| formula | space group | case | method | remark | result | observed |
|---|---|---|---|---|---|---|
| AgAlSe2 | Pm, monoclinic | - | GGA-PBE | doubtful: the average over energy may be far from the value at the Fermi level itself, and can even change the other way | near-Fermi-level density of states (DOS, window half-width ≈ 0.4 eV) 0.390 states/eV per atom | - |
| ordered In0.25Ga0.75Se | Cm, monoclinic | -1.6% biaxial strain in the (100) plane | GLLB-SC | - | reciprocal of the direction-averaged inverse hole effective mass 0.336 mₑ | - |
| ordered Ge1.5Si1.5N4 | P-6, hexagonal | - | GGA-PBE | - | a 7.886 Å; unit cell dimension c 3.015 Å; density ρ 4.236 g/cm3; mean NN distance 1.775 Å; shortest Si nearest-neighbour distance 1.742 Å; d_max from Si to its first coordination shell 1.766 Å | - |
| B2 HfCo | Pm-3m | - | SCAN | - | volume per atom 15.6 A^3/atom | volume 15.84 Å³/atom (diffraction) |